First-principles data

r2SCAN predicts that HfZr3C3N (R3m) (+2.4% biaxial strain in the (0001) plane, other dimensions held) has a mean distance to the nearest neighbour of 2.342 Å, a shortest distance from N to its first shell of neighbours of 2.391 Å and a longest distance from N to its first shell of neighbours of 2.396 Å.
PBEsol gives GeO<sub>4</sub>Zr (P-4m2, tetragonal) (remark: doubtful) a hole mass (harmonic mean over directions) of 1.526 m_e.
GW (G₀W₀@PBE) gives LiNbO3-type MgO<sub>3</sub>Si a theoretical band gap of 7.73 eV. As measured, MgO3Si (enstatite, Pbca) has a band gap of 8.8 eV (300 K, normal-incidence specular reflectance).
PBE predicts that MnRuAs (P-62m) (at 3 GPa) has a magnetic moment of 1.32 μB per atom. In experiments on MnRuAs (P-62m) at ambient pressure, the saturation moment per atom is 1.32 μB (powder, saturation magnetization).
SCAN gives SnTa<sub>2</sub>Zn (Pmmm, orthorhombic) (+0.8% biaxial strain in the (001) plane) a theoretical band gap of 0.00 eV.
PET-MAD-S 1.6 (machine-learned potential) gives orthorhombic GeNi (Pnma, orthorhombic) (+4.5% shear strain between [010] and [001]) an energy relative to the unstrained cell of 5.420 meV/atom and a shear stress of 2.904 GPa.
PBE predicts that ordered W<sub>0.5</sub>Mo<sub>0.5</sub> (Cmmm, orthorhombic) (+1.6% uniaxial strain along [001]) has a lowest optical phonon at the zone centre (negative if imaginary) of 132.3 cm⁻¹.
PBE+D3(BJ) gives AsFRe (P-6m2, hexagonal) a volume of 14.7 Å³ per atom.
PBE+D3(BJ) gives S<sub>2</sub>Se<sub>2</sub>VW (P3m1, trigonal) (+3% biaxial strain in the (0001) plane, other dimensions held) a density of states within about 0.2 eV of the Fermi level of 0.297 states/eV per atom, a spin polarisation near the Fermi level of -52.73 %, a largest spin moment on one atom of 0.776 μB, an energy relative to the unstrained cell of 22.97 meV/atom and a mean in-plane stress, positive in tension of 6.441 GPa.
PET-OMat-S (machine-learned potential) gives MnFePtNi5 (Pmm2) a formation energy of -0.16 eV per atom.
PBE gives As<sub>2</sub>Ga<sub>2</sub>In<sub>3</sub>P<sub>3</sub> (Imm2, orthorhombic) a volume of 25.3 Å³ per atom.
PW91 gives rock salt BrNa (remark: without LO-TO splitting) a highest zone-center phonon of 126 cm⁻¹. As measured, BrNa (Fm-3m) has a highest zone-centre phonon of 135 cm⁻¹ (film, far-infrared transmission).
PBEsol gives BaCs<sub>2</sub>I<sub>6</sub>Sn (P4/m, tetragonal) (-0.5% biaxial strain in the (001) plane) a theoretical smallest direct gap of 1.545 eV.
r2SCAN gives C<sub>2</sub>CrN<sub>2</sub>W<sub>3</sub> (Fmm2, orthorhombic) (+2.4% biaxial strain in the (001) plane) a volume of 10.1 Å³ per atom.
PET-OMat-S (machine-learned potential) predicts that CoGe<sub>2</sub>Ni<sub>3</sub>Si<sub>2</sub> (Pm, monoclinic) has a volume of 12.8 Å³ per atom.
TPSS gives HfPt<sub>6</sub>Si<sub>6</sub> (P6/mmm, hexagonal) a volume of 15.5 Å³ per atom.